PET-OMat-S (machine-learned potential) run on Ta4W (I4/m, no. 87) finished: cell volume per atom = 18 Å3/atom
PBEsol run on Ni6PtGe4 (P3m1, no. 156) finished: cell volume per atom = 13 Å3/atom
r²SCAN run on K2CdPb (Cmcm) finished: cell volume per atom = 39 Å3/atom; vs lab value: K2CdPb (Ama2): volume = 38.04 Å³/atom (diffraction)
r²SCAN run on YV2Ru3 (P4/mmm, no. 123), external pressure of 3 GPa finished: cell volume per atom = 15 Å3/atom
PET-OMAD-S (machine-learned potential) run on Cu4AgAl (C2/m, no. 12) finished: cell volume per atom = 13 Å3/atom
r²SCAN run on Ti2V2CN3 (Cmmm) finished: cell volume per atom = 9 Å3/atom
HSE06 run on InGa4AlP6 (Pmm2, no. 25), under uniaxial strain of +1% in the [001] direction finished: cell volume per atom = 21 Å3/atom
PBEsol run on Sr3RuFe2O9 (P4/mmm, no. 123) (remark: doubtful) finished: cell volume per atom = 11 Å3/atom
rev-vdW-DF2 run on Hf3SSeTe4 (P3m1, no. 156), external pressure of 2 GPa finished: cell volume per atom = 26 Å3/atom
rVV10 run on C6H14S5 (C2, no. 5), external pressure of 3 GPa finished: cell volume per atom = 10 Å3/atom
PBEsol run on V5Ge3 (P63/mcm), +2% uniaxial strain along [1-100] (remark: doubtful: this method may have relaxed the cell to another structure than the given one) finished: cell volume per atom = 14 Å3/atom; vs lab value: unstrained V5Ge3 (P63/mcm): volume = 14.23 Å³/atom (diffraction)
HSE06 run on CuZnHgBSe4 (I-4, no. 82), under uniaxial strain of +0.5% in the [100] direction finished: cell volume per atom = 21 Å3/atom
PET-MAD-S 1.6 (machine-learned potential) run on AgCuAl2S4 (I-42m, no. 121), external pressure of 20 GPa finished: cell volume per atom = 17 Å3/atom
r²SCAN run on Sc2PdSi2 (C2/m, no. 12), under uniaxial strain of -1.2% in the [001] direction finished: cell volume per atom = 17 Å3/atom
PET-OMat-S (machine-learned potential) run on Ti2NbMn3 (P4/mmm, no. 123), under uniaxial strain of -0.75% in the [001] direction finished: cell volume per atom = 14 Å3/atom
PBEsol run on Ti2WB2 (P4/mbm) finished: cell volume per atom = 11 Å3/atom